When Hf2Sn3S6Se4 (P3m1) (at 3 GPa) is calculated with HSE06+D3, the (V − V0)/V0 is -9.098 %. When spinel copper thiochromite (initial space group Fd-3m) is calculated with PET-OMat-S (machine-learned potential), the heat of formation is -0.64 eV per atom. We ran PET-OMat-S (machine-learned potential) on VUC2 (Pnma) (+1.5% axial strain in the [001] direction) and found that its strain energy per atom is 2.575 meV per atom and its longitudinal stress in uniaxial tension (+) or compression (−) is 4.761 GPa. When SnAgZr (I4/mmm) is calculated with MACE-MPA-0 (machine-learned potential), the heat of formation is -0.31 eV per atom. When ordered Cd0.5Zn0.5Se0.875Te0.125 (P3m1) is calculated with Stillinger-Weber (force field) (remark: without LO-TO splitting), the maximum zone-center phonon frequency (no LO-TO splitting) is 320 1/cm. We ran B1WC on AlIrTiCa (F-43m) and found that its calculated bandgap is 1.51 eV. We ran PET-OMat-S (machine-learned potential) on NiW2TiSi4 (Pm) (remark: doubtful: it relaxed to a cell whose proportions differ from the given one's by over 8%) and found that its bulk modulus B is 186 GPa. We ran r2SCAN+rVV10 on ZnPdO2 (R-3m) and found that its calculated bandgap is 0.00 eV. We ran MACE-MPA-0 (machine-learned potential) on Pt4PdCo2 (I4mm) and found that its softest optical mode frequency at q = 0 (negative if unstable) is 54.03 1/cm. When SnHgK2S2Te2 (Fmm2) is calculated with TASK, the calculated direct gap Eg,dir is 1.156 eV. When B6NAs5 (Pmm2) (with the lattice vectors of B6NP5) is calculated with TASK, the calculated direct gap Eg,dir is 0.450 eV. When Cu2ZnCdGa2S6 (P1) (+2.4% biaxial strain in the (001) plane) is calculated with HSE06, the calculated bandgap is 1.54 eV. When AlAuSiSe4 (I-4) is calculated with v2-sregTM, the me* is 0.20 m₀. We ran LDA on PdNiMg2O6 (R3) and found that its calculated bandgap is 1.07 eV. When ordered In0.2Al0.4Ga0.4Sb (Cc) is calculated with PBEsol, the volume per atom is 30.0 Å³ per atom. We ran HISS on Co4FeZr (F-43m) and found that its net magnetization is 1.42 μB/atom. When InF3 (indium fluoride) (Pm-3m) (with the lattice vectors of ScF3) is calculated with PBEsol (remark: without LO-TO splitting), the maximum zone-center phonon frequency (no LO-TO splitting) is 662 1/cm. When ZnMg2BN3 (P6_3/mmc) is calculated with PBEsol (remark: doubtful), the mean high-frequency relative permittivity is 5.062 and the directionally averaged long-wavelength refractive index is 2.250. We ran r2SCAN on NbN (Fm-3m) and found that its Debye temperature ΘD from the average sound velocity is 594.1 K. Experimentally, it has a Debye temperature of 363 K (calorimetric, heat capacity). When ZrS3 (P21/m) is calculated with SCAN+rVV10, the me* is 0.74 m₀. We ran PBEsol+SOC on PtNi (Pmma) (at 9 GPa) and found that its net magnetization is 0.44 μB/atom. In the lab, Ni0.5Pt0.5 (alloy, Fm-3m) at ambient pressure shows a saturation moment per atom of 0.22 μB (average moment per atom). When CuCdGaS3 (Cm) (P1 order with 57% unlike pairs) is calculated with r2SCAN, the calculated bandgap is 0.67 eV. We ran r2SCAN on GaNi3 (I4/mmm) and found that its volume per atom is 11.1 Å³ per atom. We ran HSE06 on HfMnCu2S4 (I-42m) ((010) plane strained biaxially by +2%) and found that its maximum first-shell bond length around hafnium is 2.418 Å and its out-of-plane strain normal to (010) is -1.850 %.